Calculated properties

wurtzite boron nitride, ε_[11-20] = +1%, uniaxial
functional: GGA-PBEsol
elastic strain energy: 1.595 meV per atom
uniaxial stress (tension positive): 9.020 GPa

GeSi3 [R3m], -1.5% biaxial strain in the (0001) plane
functional: GGA-PBE
elastic strain energy: 6.111 meV per atom
average in-plane stress (tensile positive): -3.124 GPa

ordered Mg0.5Cd0.5O [No. 123]
functional: RPBE
mean atomic volume: 12.4 Å^3/atom

NbW3CN3 [P3m1]
functional: PET-OMat-S (machine-learned potential)
K_0: 344 GPa

NiCoFe6 [No. 38], +1% (001) biaxial strain
functional: PET-OMat-S (machine-learned potential)
mean atomic volume: 11.7 Å^3/atom

stannous fluoride (SnF2) [No. 92], relaxed from P41212
functional: GGA-PBE
lattice parameter a: 5.246 Å
c: 8.459 Å
mass density: 4.471 g/cm^3
average nearest-neighbor distance: 2.136 Å
min. NN distance for Sn: 2.136 Å
measured: SnF2 (monoclinic, C2/c): density = 4.8749 g/cm³ (single crystal, 293 K, buoyancy)

germanium difluoride (GeF2) [No. 62], +0.75% (001) biaxial strain
functional: LDA
conduction-band effective mass: 1.04 m0

LiNbO3 [C2/m]
functional: PW91
calculated band gap: 3.50 eV
measured: LiNbO3 (R3c): band gap = 4.19 eV (ultraviolet reflectivity)

VTaSi2 [Pmmm]
functional: GGA-PBE
electronic density of states near the Fermi level (within about 0.2 eV): 0.570 states/eV per atom

Co2Mn [No. 164]
functional: GGA-PBE
remark: doubtful: it includes the strain energy of another functional's geometry
formation enthalpy: 0.14 eV/atom

CrTi2ZrC4 [No. 12], +1% (001) biaxial strain
functional: r²SCAN
magnetic moment: 0.23 μ_B/atom

ZnHgMgTe3 [No. 156], (0001)-plane biaxial strain: -4.5%, cell clamped out of plane
functional: MACE-MPA-0 (machine-learned potential)
lowest zone-centre optic mode frequency (negative when imaginary): 16.54 cm-1

AgRu [No. 123]
functional: PW91
remark: doubtful
highest spin magnetic moment among all atomic sites: 0.404 Bohr magnetons

alpha-PbF2 [Pnma]
functional: GGA-PBEsol
remark: without LO-TO splitting
highest optical phonon frequency at Γ: 349 cm-1
measured: PbF2 (Fm-3m): highest zone-centre phonon = 257 cm⁻¹ (300 K, Raman scattering)

MoNbS3Se [No. 156]
functional: PBE+D3(BJ)
ρλ product along [001]: 143.2 10⁻¹⁶ Ω m²

RbCs2Br3 [No. 139], fixed Cs2RbCl3 cell
functional: GGA-PBE
average nearest-neighbor distance: 3.432 Å
avg. NN distance at the Br site (6 neighbors): 3.483 Å